DFT results

Calculations on Ba2AlTaO6 (Fm-3m) with HSE yield a calculated smallest direct gap of 5.205 eV.
With LAK, we obtain for MgFBr (P6_3/mmc, No. 194) a calculated smallest direct gap of 4.639 eV.
Calculations on AuAlAsBr (R3m, No. 160) with PBEsol+D3(BJ) yield a calculated smallest direct gap of 0.769 eV.
Experimentally, GaP (P63mc) has a band gap of 2.19 eV (nanostructure, film, 10 K, photoluminescence excitation). With GW (G₀W₀@PBEsol), we obtain for wurtzite GaP (P6_3mc, No. 186) ([11-20] axis strained uniaxially by -1.2%) a calculated smallest direct gap of 2.012 eV.
Calculations on AlIn2N3 (aluminum indium nitride) (P-3m1, No. 164) with GW (G₀W₀@PBE) yield a calculated smallest direct gap of 1.622 eV.
When AlF3 (R-3c) is measured, the band gap is 11.0 eV (approximate value). With PBE+D3(BJ), we obtain for beta-AlF3 a calculated smallest direct gap of 7.552 eV.
With WC, we obtain for ordered In0.25Ga0.75P (P-4m2, No. 115) (keeping the InGa3As4 lattice) a calculated smallest direct gap of 0.430 eV.
With HSE, we obtain for zinc-blende SiGe (F-43m) a calculated smallest direct gap of 2.498 eV.
When unstrained LiCl (NaCl structure, Fm-3m) is measured, the band gap is 9.5 eV (approximate value). With GGA-PBEsol, we obtain for B1 LiCl (+2% biaxial strain parallel to (110), zero out-of-plane strain) a calculated smallest direct gap of 6.086 eV.
With r²SCAN, we obtain for K2Cd3Te4 (potassium cadmium telluride) (P-43m, No. 215) (at 1 GPa) a calculated smallest direct gap of 1.290 eV.
With GGA-PBEsol, we obtain for AlTaO4 (aluminum tantalum oxide) (I4_1md, No. 109) a calculated smallest direct gap of 2.567 eV.
With rev-vdW-DF2, we obtain for wolframite-type ScTaO4 (ε = -1.5% along [100], all other strain components zero) a calculated smallest direct gap of 4.048 eV.